Calculated properties

[DFT (PBE)] monoclinic RbCs₅Cl₆ (space group P2/m): bulk modulus B0 = 15 GPa
[DFT (LDA)] TiN: bulk modulus B0 = 326 GPa [experimental value: bulk modulus 325 GPa (cubic)]
[DFT (PBEsol)] HfNbNO3 (space group P21): bulk modulus B0 = 231 GPa
[DFT (LDA)] cubic RhSi (space group P2₁3): bulk modulus B0 = 259 GPa
[SevenNet-0+D3(BJ) (machine-learned potential)] triclinic Pt₂ZnCdF₁₂ (space group P1̄): bulk modulus B0 = 36 GPa
[Stillinger-Weber (force field)] Hg2Zn2SeTe3 (space group R3m): bulk modulus B0 = 49 GPa
[PET-OMAD-S (machine-learned potential)] monoclinic Sn₃Ge₇C₂ (space group Cm): bulk modulus B0 = 73 GPa
[DFT (PBEsol)] rock-salt TiC: bulk modulus B0 = 267 GPa [experimental value: bulk modulus 240 GPa]
[MACE-MPA-0+D3(BJ) (machine-learned potential)] monoclinic Ga₆P₃As₂Sb (space group Cm): bulk modulus B0 = 74 GPa
[PET-OMat-S (machine-learned potential)] orthorhombic NbHfCo₄Si₄ (space group Cmmm): bulk modulus B0 = 192 GPa
[MACE-MPA-0 (machine-learned potential)] monoclinic TaLuO₄ (space group C2): bulk modulus B0 = 142 GPa
[DFT (PBE)] tetragonal CrWO₆ (space group P4/mmm): bulk modulus B0 = 209 GPa